DFT results

GW (G0W0 from PBE) gives rhombohedral GeSi3 in R3m (+1.2% biaxial strain in the (0001) plane) a theoretical smallest direct gap of 1.424 eV.

TPSS predicts that tetragonal CsP4F13 in I-4 (-2.25% uniaxial strain along [001]) has a theoretical smallest direct gap of 5.061 eV.

PBEsol gives tetragonal YOF a theoretical smallest direct gap of 5.343 eV. Experimentally, YOF (R-3m) has a band gap of 7.2 eV (powder).

PBE0 predicts that In4P3As in P3m1 has a theoretical smallest direct gap of 1.671 eV.

HSE06@PBE gives trigonal Al5Ga3N8 in P3m1 (P3m1 order with 12% unlike pairs) a theoretical smallest direct gap of 4.014 eV.

HSE06 gives trigonal Bi2TeSe in P3m1 (+2.25% biaxial strain in the (0001) plane) (remark: doubtful: the gap is so narrow that the bands may be crossed or inverted) a theoretical smallest direct gap of 0.144 eV.

GW (G0W0 from LDA) predicts that ZnO (at 20 GPa) has a theoretical smallest direct gap of 2.624 eV. Experimentally, ZnO (P63mc) at ambient pressure has a band gap of 3.3 eV (298 K).

LDA gives rhombohedral SnHfZn2O6 in R3 (+2.4% biaxial strain in the (11-20) plane, other dimensions held) a theoretical smallest direct gap of 2.625 eV.

HSE06@PBE gives orthorhombic CdMgF4 in Cmmm a theoretical smallest direct gap of 6.521 eV.

PBE predicts that an atomically thin sheet of In6Se5S (+1% biaxial strain in its plane) has a theoretical smallest direct gap of 1.348 eV.

GW (G0W0 from PBE) gives hexagonal MoWSe4 in P-6m2 (-1.5% uniaxial strain along [0001]) a theoretical smallest direct gap of 1.755 eV. Experimentally, unstrained MoWSe4 (alloy, P63/mmc) has a smallest direct gap of 1.56 eV (optical absorption at room temperature).

HSE06@PBE gives an atomically thin sheet of SnGeSe4 a theoretical smallest direct gap of 0.894 eV.